DFT results

[LDA] w-BN (space group P63mc), +0.5% biaxial strain in the (10-10) plane: computed direct gap Eg,dir = 8.269 eV [measured: BN (hexagonal (layered), P63/mmc): smallest direct gap = 6.42 eV (film, 300 K, photocurrent excitation spectroscopy)]
[GW (G0W0 from PBEsol)] KNbO₃ (space group No. 221), biaxially strained by +1.5% in the (001) plane: computed direct gap Eg,dir = 3.191 eV
[PBEsol] Cl₆Cs₂Pt (space group No. 225): computed direct gap Eg,dir = 1.948 eV [measured: optical gap = 2.16 eV (powder)]
[GW (G0W0 from PBE)] LiBS2 (space group P3m1): computed direct gap Eg,dir = 2.517 eV
[HSE06@PBE] 2H-MoTe₂, uniaxially strained by +2.4% along [1-100]: computed direct gap Eg,dir = 1.322 eV [measured: MoTe2 (P63/mmc): smallest direct gap = 1.06 eV (roughly, as the A exciton's energy, at an unstated temperature, by spectroscopic ellipsometry, on exfoliated multilayer flakes)]
[PBE0] ordered InTe₀.₅Se₀.₂₅S₀.₂₅ (space group No. 156), biaxially strained by -3% in the (0001) plane: computed direct gap Eg,dir = 1.645 eV
[HSE06@PBE] MgZnO2 (space group Pmc21), +1.6% uniaxial strain along [100]: computed direct gap Eg,dir = 3.827 eV [measured: MgZnO2 (alloy, P63mc): band gap = 4.5 eV (film)]
[rev-vdW-DF2] Cu₆MoS₈Sn (space group No. 6), biaxially strained by +0.5% in the (001) plane (remark: doubtful: the gap is so narrow that the bands may be crossed or inverted): computed direct gap Eg,dir = 0.561 eV
[GW (G0W0 from LDA)] ordered ZnSe₀.₅Te₀.₅ (space group No. 156): computed direct gap Eg,dir = 1.170 eV [measured: ZnSe0.5Te0.5 (alloy, F-43m): band gap = 2.3 eV]
[LDA] K₂OSe (space group No. 186), uniaxially strained by -1.6% along [0001]: computed direct gap Eg,dir = 0.812 eV
[PBE0@PBE] ordered Mg₀.₅Cd₀.₅Se₀.₂₅Te₀.₇₅ (space group No. 42): computed direct gap Eg,dir = 2.747 eV
[mBJ] AlBN₂ (space group No. 31): computed direct gap Eg,dir = 5.779 eV
[HSE06@PBE] AlGa₂In₃P₆ (space group No. 157), biaxially strained by -2% in the (0001) plane: computed direct gap Eg,dir = 1.878 eV
[LDA] ScBiSe2Te (space group R3m): computed direct gap Eg,dir = 0.762 eV
[BLYP] ordered Ge₀.₁₂₅Si₀.₈₇₅ (space group No. 8), at 2 gigapascals: computed direct gap Eg,dir = 1.099 eV
[HSEsol] GaLuO₃ (space group No. 148): computed direct gap Eg,dir = 5.765 eV